With r2SCAN meta-GGA, we obtain for Ir-193 Mossbauer data on orthorhombic CaIn<sub>4</sub>Ir [Cmcm] a ΔE<sub>Q</sub>(Ir) of -1.18 mm/s, a V<sub>zz</sub>(Ir) of -6.74 ×10²¹ V/m² and a η of the EFG at Ir of 0.92.
With r2SCAN+rVV10, we obtain for C20H28AuS6 [P-1] a V<sub>zz</sub>(Au) of 14.6 ×10²¹ V/m², a η of the EFG at Au of 0.60, an Au quadrupolar coupling magnitude of 193 MHz and a highest NQR transition frequency for Au of 102 MHz.
With r2SCAN with HSE06 band edges, we obtain for a tungsten antisite on the lanthanum site in α-La<sub>2</sub>O<sub>9</sub>W<sub>2</sub> (site 2i at 0.12 0.41 0.27, in the growth that favours it most) a formation energy at the VBM for charge state +3 of -7.43 eV, a formation energy at the VBM for charge state +2 of -4.06 eV, a formation energy at the VBM for charge state -1 of 7.62 eV, a formation energy at the VBM for charge state -2 of 11.61 eV and a formation energy at the VBM for charge state -3 of 16.20 eV.
In experiments on CsCu5S3 (Pmma), the band gap is 1.41 eV (UV-vis diffuse reflectance). Calculations on orthorhombic CsCu<sub>5</sub>S<sub>3</sub> [Pmma] with GW (G0W0@r2SCAN) yield a calculated bandgap energy of 1.19 eV.
With HSE06 hybrid DFT, we obtain for interstitial silver in melt-quenched amorphous ZrAlO (atomic ratio Zr:Al:O = 18.2:18.2:63.6) (mean over sites) (remark: this method missed its lab check; a learned potential made the glass; only 3 of 6 sites gave a value) a vertical CTL (+1 → 0) vs. VBM of 5.08 eV and a vertical trap depth below the conduction band edge for q = +1 → 0 of 0.31 eV.
Calculations on α-In<sub>2</sub>Se<sub>3</sub> monolayer (tetrahedral In down) contacted by Pt(110) with r2SCAN+rVV10 (remark: the sheet didn't stay whole) yield a change in vacuum level upon adsorption of the 2D material of 0.020 eV.
With r2SCAN meta-GGA, we obtain for monoclinic CLa<sub>6</sub>Pd<sub>2</sub> [P2<sub>1</sub>/c] a V<sub>zz</sub>(Pd) of 10.3 ×10²¹ V/m², a η of the EFG at Pd of 0.20, a Pd quadrupolar coupling magnitude of 165 MHz, a highest NQR transition frequency for Pd of 49.0 MHz, a V<sub>zz</sub>(C) of 0.24 ×10²¹ V/m² and a η of the EFG at C of 0.69.
With r2SCAN with spin–orbit coupling, we obtain for tetragonal F<sub>8</sub>Fe<sub>2</sub>Mn [I-42m] a local orbital moment on Mn for spin quantisation along the c axis of 0.002 μ_B, a local orbital moment on Fe for spin quantisation along the c axis of 0.013 μ_B, a Mn orbital moment for magnetization along the a axis of 0.002 μ_B and a Fe orbital moment for magnetization along the a axis of 0.014 μ_B.
Calculations on monoclinic AsHgRbSe<sub>3</sub> [P2<sub>1</sub>/m] with r2SCAN+rVV10 yield a V<sub>zz</sub>(Hg) of 15.8 ×10²¹ V/m² and a η of the EFG at Hg of 0.81.
Calculations on orthorhombic CoCr<sub>2</sub>Ru [Immm] with r2SCAN with spin–orbit coupling yield a local orbital moment on Cr for spin quantisation along the c axis of -0.016 μ_B, a local orbital moment on Ru for spin quantisation along the c axis of 0.050 μ_B, a Cr orbital moment for magnetization along the b axis of -0.005 μ_B, a Co orbital moment for magnetization along the b axis of 0.064 μ_B and a Ru orbital moment for magnetization along the b axis of 0.049 μ_B.
Calculations on tetragonal CMnY<sub>2</sub>Zn [P4/mmm] with r2SCAN with spin–orbit coupling yield a magnetocrystalline anisotropy energy per unit volume of -0.43 MJ/m³ and an anisotropy energy E<sub>ani</sub> of -0.25 meV per magnetic atom.
Calculations on NiPt2Zn [Cmmm] with r2SCAN with spin–orbit coupling yield a local orbital moment on Ni for spin quantisation along the c axis of 0.023 μ_B, a local orbital moment on Pt for spin quantisation along the c axis of 0.046 μ_B and a Ni orbital moment for magnetization along the b axis of 0.052 μ_B.
Calculations on Er on AlGaN2(0001) with r2SCAN meta-GGA yield a specific interface energy γ<sub>i</sub> of -1.99 J/m2.
Calculations on cubic F<sub>6</sub>InMg [Fm-3m] with HSE06 hybrid DFT yield a calculated bandgap energy of 0.22 eV.
With HSE06 hybrid DFT, we obtain for Al on Ge's site in α-GeTe [R3m] a ZPL energy for hole capture by the -1 charge state of 0.37 eV, a Franck-Condon shift d<sub>FC</sub> for capture of a hole by a center of charge -1 of 0.09 eV, a PL band maximum ħω_max for radiative capture of a VBM hole in charge state -1 of 0.28 eV and a spectral width of the emission at T = 300 K (h⁺ capture, initial q = -1) of 0.16 eV.
With r2SCAN with spin–orbit coupling, we obtain for SrMn2S4 [Fdd2] a Mn orbital moment for magnetization along the b axis of -0.001 μ_B and a local orbital moment on Mn for spin quantisation along the c axis of 0.004 μ_B.
With r2SCAN with HSE06 band edges, we obtain for the tin self-interstitial in Ruddlesden–Popper Ba<sub>3</sub>O<sub>7</sub>Sn<sub>2</sub> (in the growth that favours it most) (remark: further charges may be stable) a formation energy at the VBM for charge state +4 of -4.37 eV, a formation energy at the VBM for charge state +3 of -1.86 eV and a formation energy at the VBM for charge state +2 of 0.07 eV.
With r2SCAN+U, we obtain for monoclinic DyO<sub>3</sub>V [P2<sub>1</sub>/c] an elastic stiffness constant C<sub>44</sub> of 98.7 GPa, an elastic stiffness constant C<sub>55</sub> of 116 GPa, an elastic stiffness constant C<sub>66</sub> of 84.2 GPa, an elastic stiffness constant C<sub>15</sub> of 13.2 GPa, an elastic stiffness constant C<sub>25</sub> of -6.6 GPa and an elastic stiffness constant C<sub>35</sub> of 1.8 GPa.
With r2SCAN with spin–orbit coupling, we obtain for tetragonal AuCHf<sub>2</sub>V [P4/mmm] a magnetocrystalline anisotropy energy per unit volume of 0.15 MJ/m³ and an anisotropy energy E<sub>ani</sub> of 0.077 meV per magnetic atom.
With r2SCAN meta-GGA, we obtain for Hf2Au [I4/mmm] a V<sub>zz</sub>(Hf) of 3.01 ×10²¹ V/m², a Hf quadrupolar coupling magnitude of 245 MHz, a highest NQR transition frequency for Hf of 52.5 MHz, a V<sub>zz</sub>(Au) of -24.2 ×10²¹ V/m² and a η of the EFG at Au of 0.00.
With r2SCAN meta-GGA, we obtain for tetragonal AlGaSr<sub>4</sub> [P4/mmm] a η of the EFG at Ga of 0.00 and a η of the EFG at Al of 0.00.
With r2SCAN meta-GGA, we obtain for monoclinic F<sub>7</sub>IrY [P2<sub>1</sub>/c] a V<sub>zz</sub>(Ir) of -42.0 ×10²¹ V/m², a η of the EFG at Ir of 0.07, an Ir quadrupolar coupling magnitude of 830 MHz and a highest NQR transition frequency for Ir of 415 MHz.
Calculations on Ge on Ca's site in CaGe4O9 [C2] with r2SCAN with HSE06 band edges yield an E<sub>ZPL</sub> (electron capture, initial charge +2) of 3.20 eV, a d<sub>FC</sub> (electron capture, initial charge state +2) of 2.25 eV, an avg. phonon energy (e⁻ capture at q = +2) of 44 meV, a classical barrier height E<sub>b</sub> for radiationless electron capture at defect charge +2 of 0.10 eV, an E<sub>em</sub> (radiative e⁻ capture, initial charge +2) of 0.94 eV and an emission FWHM at 300 K for electron capture in charge state +2 of 0.89 eV.
Calculations on tetragonal FeHf<sub>5</sub>Ru<sub>4</sub> [P4/mmm] with r2SCAN with spin–orbit coupling yield a m<sub>orb</sub>(Fe) for M ∥ [110] of 0.014 μ_B.
With HSE06 hybrid DFT, we obtain for the phosphorus–rhenium complex (P<sub>S</sub>–Re<sub>Mo</sub>) in 2H-molybdenum disulphide (remark: the donor level of Re_Mo is probably too deep) an E<sub>bind</sub> for E<sub>F</sub> at the CBM (energy cost of separating the pair) of 0.35 eV.
Calculations on tetragonal Cl<sub>2</sub>Fe<sub>2</sub>O<sub>5</sub>Sr<sub>3</sub> [I4/mmm] with r2SCAN with spin–orbit coupling yield a magnetocrystalline anisotropy energy per unit volume of -0.26 MJ/m³ and an anisotropy energy E<sub>ani</sub> of -0.15 meV per magnetic atom.
With r2SCAN+U, we obtain for CaEu(CN2)Cl2 [Cm, #8] a mean-field ordering temperature of 8.1 K, a Weiss constant θ of 8.1 K and a magnon band width of 0.96 meV.
With r2SCAN+U, we obtain for GaAlVF6 [P312] a 298 K rms displacement ⟨u_c²⟩^(1/2) of gallium atoms of 0.196 Å, an rms thermal displacement of Ga atoms normal to the c axis at 298 K of 0.171 Å, a 298 K rms displacement ⟨u_c²⟩^(1/2) of aluminum atoms of 0.142 Å, an rms thermal displacement of Al atoms normal to the c axis at 298 K of 0.102 Å, a 298 K rms displacement ⟨u_c²⟩^(1/2) of vanadium atoms of 0.145 Å and an rms thermal displacement of V atoms normal to the c axis at 298 K of 0.101 Å.
With r2SCAN meta-GGA, we obtain for a neutral vacancy on the silicon sublattice in black dioptase (copper metasilicate) (Si-rich) (remark: ends as another defect, in which one Cu atom has moved into the empty site) a change in net magnetisation of 2 μ_B.
With r2SCAN meta-GGA, we obtain for orthorhombic Ir<sub>2</sub>Nb<sub>3</sub>Ta<sub>3</sub> [Pmm2] an energy of the lowest-lying plasmon of 16.32 eV and a width of the photon-energy range with hyperbolic dispersion of 0.00 eV.
With r2SCAN meta-GGA, we obtain for Li2IrO3 [C2/c] a m<sub>e</sub>* of 13.00 m0.
Calculations on Rb2AuBi [Cmcm] with r2SCAN+rVV10 yield an Au quadrupolar coupling magnitude of 589 MHz and a highest NQR transition frequency for Au of 295 MHz.